formula, symmetry, case, theory, remark, result, lab value
HfZrSe2Te2, P2/m, "sheet, 1 layer", rVV10, -, ΔHf -0.9 eV/atom, -
Sb2SSeTe, R3m, -, PBE+D3(BJ), -, directional harmonic mean hole mass ⟨1/mh*⟩⁻¹ 0.206 mₑ; arithmetic mean of the Voigt and Reuss shear moduli 24.63 GPa; VRH-averaged elastic modulus E 61.05 GPa; elastic constant C11 86.88 GPa; elastic constant C12 27.66 GPa, -
BaBiO2Cl, Cmcm, "(100) surface, 11.6 Å film", GGA-PBE, doubtful: it includes the strain energy of another functional's geometry, surface energy 0.9 J m-2, -
hexagonal TaWS4, "P-6m2, no. 187", -, GGA-PBE, -, N(E) within ~0.4 eV of EF 0.326 states/eV per atom, -
rhombohedral ordered GaTe0.5Se0.5, "R3m, no. 160", -, HSE, -, theoretical VBM–CBM gap 1.0 eV, "GaTe0.5Se0.5 (alloy, monoclinic, C2/m): band gap = 1.8 eV (nanostructure, photoluminescence)"
MnP-type nickel monosilicide, "Pnma, no. 62", "(010)-oriented surface, 8.5 Å film", GGA-PBE, -, work function 4.8 eV, NiSi (Pnma): work function = 4.82 eV
orthorhombic Ga2AlSb3, "Imm2, no. 44", "(100)-oriented surface, 6.6 Å film", HSEsol, -, EA 4.5 eV, -
tetragonal WGeSi, "I4mm, no. 107", -, GGA-PBE, -, N(E) within ~0.2 eV of EF 0.161 states/eV per atom; average vF 4.920 10⁵ m/s, -
rhombohedral NbSi3C4, "R3m, no. 160", "(11-20)-oriented surface, 4.7 Å film", GGA-PBEsol, -, N(E) within ~0.2 eV of EF 0.230 states/eV per atom, -
orthorhombic TiW2TaSi4, "Pmm2, no. 25", "Zn atom occupying a Si lattice site (next to 6 Si, 2 Ta, 1 Ti and 3 W), 25% Zn", DFT-LDA, -, N(E) within ~0.4 eV of EF 0.605 states/eV per atom, -
Al3P2As, P3m1, "(11-20) surface, 7.8 Å film", GGA-PBEsol, -, EA 4.4 eV, -
Ga2AlPAs2, Imm2, "(010) surface, 17.8 Å film", DFT-LDA, doubtful: it includes the strain energy of another functional's geometry, surface energy 0.8 J m-2, -